With r²SCAN, we obtain for a (311)-oriented intermetallic SrIr2 surface (space group Fd-3m) (terminated by Sr over 3 Ir) an electron work function of 3.05 eV.
Calculations on the (110) surface of MnSn2 (space group I4/mcm) (ending in Sn over 2 Mn) with r²SCAN yield an electron work function of 4.16 eV.
Calculations on a (0001)-oriented intermetallic Zr2Co3Ir surface (space group R-3m) (terminated by Zr over Ir) with r²SCAN yield an electron work function of 3.93 eV.
With r²SCAN, we obtain for the (201) face of iron boride Fe3B2 (space group P4/mbm) (terminated by B over Fe) an electron work function of 5.01 eV.
Calculations on the (001) face of terbium palladium silicide TbPd2Si2 (space group I4/mmm) (terminated by half a plane of Tb over Si) with r²SCAN yield an electron work function of 2.86 eV.
With r²SCAN, we obtain for a (011)-oriented intermetallic Ca5MgIn6 surface (space group Immm) (terminated by Ca over In, Ca and In) an electron work function of 2.95 eV.
Calculations on the (101) face of calcium bismuth chromium oxide CaBiCr2O8 (space group I-4m2) (terminated by O over Cr, O and 2 O) with r²SCAN yield an electron work function of 5.71 eV.
Calculations on the (103) surface of CeRu2Si2 (space group I4/mmm) (ending in Ru over Si) with r²SCAN yield an electron work function of 3.92 eV.
Calculations on the (001) face of hafnium sulfide Hf13S24 (space group P-1) (terminated by S (out of 4 S) over half a plane of Hf, 3 S (out of 4 S), 2 Hf, 4 S, 2 Hf, 4 S and 3 Hf) with r²SCAN yield an electron work function of 4.71 eV.
Calculations on the (010) face of yttrium iron silicide YFe4Si (space group Cmmm) (terminated by Fe over 2 Fe) with r²SCAN yield an electron work function of 4.12 eV.
Calculations on the (110) surface of MgAg2Ga (space group Fm-3m) (ending in MgAg2Ga over MgAg2Ga) with r²SCAN yield an electron work function of 4.34 eV.
Calculations on the (101) face of lanthanum niobium nitride La3Nb2N6 (space group I4/mmm) (terminated by NbN over N) with r²SCAN yield an electron work function of 2.51 eV.
Calculations on the (01-12) face of barium yttrium manganese sulfide Ba3YMnS6 (space group R-3c) (terminated by half a plane of Ba over S) with r2SCAN+rVV10 yield an electron work function of 4.03 eV.
Calculations on the (113) surface of La2NiCuGe4 (space group Amm2) (ending in Cu over Ge) with r²SCAN yield an electron work function of 3.71 eV.
Calculations on the (101) face of niobium nitride NbN (space group I41md) (terminated by N over Nb) with r²SCAN yield an electron work function of 4.65 eV. In experiments on NbN (phase not stated), the work function is 3.92 eV.
Calculations on a (0001)-oriented ZnGeAs2 surface (space group R3m) (terminated by As over Ge) with r²SCAN yield an electron work function of 5.31 eV.
With r²SCAN, we obtain for a (001)-oriented intermetallic Sr2NiPt3Al4 surface (space group P-4m2) (terminated by half a plane of Sr over Pt) an electron work function of 2.25 eV.
With r2SCAN+rVV10, we obtain for a (11-2)-oriented La6Ir2TeSe3 surface (space group C2/m) (terminated by La6Ir2TeSe3 over La6Ir2TeSe3) an electron work function of 2.96 eV.
Calculations on the (010) face of terbium sulfide Tb5S7 (space group C2/m) (terminated by Tb5S7 over Tb5S7) with r²SCAN yield an electron work function of 3.46 eV.
With r²SCAN, we obtain for the (0001) face of strontium nickel germanide SrNi3Ge2 (space group P63/mmc) (terminated by half a plane of Sr over Ge) an electron work function of 2.48 eV.
Calculations on the (100) surface of Zr8Pd3Zn (space group P4/mmm) (ending in Zr4Pd2 over Zr4PdZn) with r²SCAN yield an electron work function of 3.55 eV.
With r²SCAN, we obtain for the (001) surface of BaCa14Mg (space group Amm2) (ending in 4 Ca over 4 Ca and BaCa2Mg) an electron work function of 2.87 eV.
With r²SCAN, we obtain for a (10-10)-oriented intermetallic Gd2Tl surface (space group P63/mmc) (terminated by 2 Gd over GdTl) an electron work function of 2.89 eV.
Calculations on a (132)-oriented high-temperature V3O5 surface (terminated by V3O5 over V3O5) with r²SCAN yield an electron work function of 4.62 eV.
With r²SCAN, we obtain for a (111)-oriented filled skutterudite LaFe4Sb12 surface (terminated by 3 Sb over LaSb6) an electron work function of 4.41 eV.
Calculations on the (110) surface of Ba7SrPd3 (space group Cm) (ending in Pd over BaSr) with r2SCAN+rVV10 yield an electron work function of 2.97 eV.
With r²SCAN, we obtain for a (100)-oriented skutterudite IrAs3 surface (terminated by half a plane of As over As and Ir) an electron work function of 5.08 eV.
With r²SCAN, we obtain for the (100) surface of Ir4Ge5 (space group P-4c2) (ending in Ge over Ge and 4 Ir) an electron work function of 4.78 eV.
With r²SCAN, we obtain for the (100) face of molybdenum phosphide MoP2 (space group Cmc21) (terminated by MoP2 over MoP2) an electron work function of 4.31 eV.
Calculations on a (10-11)-oriented intermetallic Ca3ScAl8 surface (space group R3m) (terminated by half a plane of Al over Ca, 3 Al and Sc) with r²SCAN yield an electron work function of 3.46 eV.
With r²SCAN, we obtain for the (001) face of linzhiite (FeSi2) (terminated by Si over Fe) an electron work function of 5.60 eV. Experimentally, FeSi2 (Cmce) has a work function of 4.7 eV (film, ultraviolet photoelectron spectroscopy).
Calculations on the (211) face of barium scandium oxide BaScO3 (space group Pm-3m) (terminated by 2 O over BaScO) with r²SCAN yield an electron work function of 5.88 eV.